{"formula": "Zn₂HgCdMg₂Te₆", "sg": "C2", "xc": "RS-DDH", "calculated band-gap energy [eV]": 1.81}
{"formula": "CdMgSSe", "sg": "P3m1", "case": "As at the S position (next to 3 Cd and 1 Mg), 1-in-8 replacement", "xc": "M11", "remark": "doubtful", "total magnetic moment per cell [μ_B]": 1}
{"formula": "Cu₂LaP₂", "sg": "I4/mmm", "xc": "r2SCAN", "calculated band-gap energy [eV]": 0.00}
{"formula": "TaMo2S3Se3", "sg": "Cm", "case": "sheet, 1 layer", "xc": "HSE06+D3(BJ)", "mean density of states in a window of roughly ±0.2 eV centred on E_F [states/eV per atom]": 0.231}
{"formula": "lithium hexachloroiridate(IV)", "sg": "R3̄", "xc": "r2SCAN", "remark": "doubtful: it includes the strain energy of another functional's geometry", "formation energy per atom [eV/atom]": -1.28}
{"formula": "Au₄MnHf", "sg": "P4/mmm", "case": "W at the Hf position, 1-in-4 replacement", "xc": "r2SCAN", "substitution energy E_sub [eV]": 3.35}
{"formula": "BeZnGe2As4", "sg": "I-4", "case": "(100) surface, 13.8 Å film", "xc": "HSE06", "electron affinity [eV]": 4.08}
{"formula": "Bi2CuO4", "sg": "P4/ncc", "case": "Se substituting for O, 1 in 16", "xc": "LDA", "remark": "not the ground state", "total magnetic moment per cell [μ_B]": 0.000, "maximum local spin moment [μ_B]": 0.000}
{"formula": "Au4In2Sb", "sg": "P21/m", "case": "neutral Au vacancy (8-fold site), 28-atom cell", "xc": "PBEsol", "mean density of states in a window of roughly ±0.4 eV centred on E_F [states/eV per atom]": 0.404}
{"formula": "InRhU", "sg": "P6̄2m", "xc": "HISS", "mean density of states in a window of roughly ±0.2 eV centred on E_F [states/eV per atom]": 0.552, "spin polarization ratio near the Fermi energy [%]": 3.39, "maximum local spin moment [μ_B]": 2.051}
{"formula": "antimony tritelluride", "case": "2D form", "xc": "optB86b-vdW", "electron affinity [eV]": 4.38}
{"formula": "distrontium stannate", "sg": "P4₂/ncm", "case": "Ge at the O position (site 1 of 3), 1-in-16 replacement", "xc": "SCAN+rVV10", "remark": "doubtful: the moment doesn't fit the electron count, so bands are partly filled on this k-mesh", "total magnetic moment per cell [μ_B]": 1.125, "maximum local spin moment [μ_B]": 0.369}
{"formula": "ordered PtS₀.₅Se₁.₅", "sg": "Cm", "xc": "r2SCAN+D3(BJ)", "calculated band-gap energy [eV]": 0.00}
{"formula": "(100)-oriented In₂AgNaTe₄ surface", "sg": "I4̄2m", "case": "9.6 Å thick film", "xc": "PBEsol", "electron affinity [eV]": 4.10}
{"formula": "AlRu₂Nb", "sg": "Fm3̄m", "case": "Li at the Al position, 1-in-8 replacement", "xc": "r2SCAN", "mean density of states in a window of roughly ±0.4 eV centred on E_F [states/eV per atom]": 0.350}
{"formula": "GaInCu₂Te₄", "sg": "I4̄2m", "case": "Al at the In position, 1-in-4 replacement", "observed": "GaInCu2Te4 (alloy, I-42d): band gap 1.27 eV (film, optical absorption)", "xc": "M11", "calculated largest eigenvalue gap in the neighborhood of the Fermi level [eV]": 4.771, "calculated energy gap between occupied and unoccupied states [eV]": 4.771}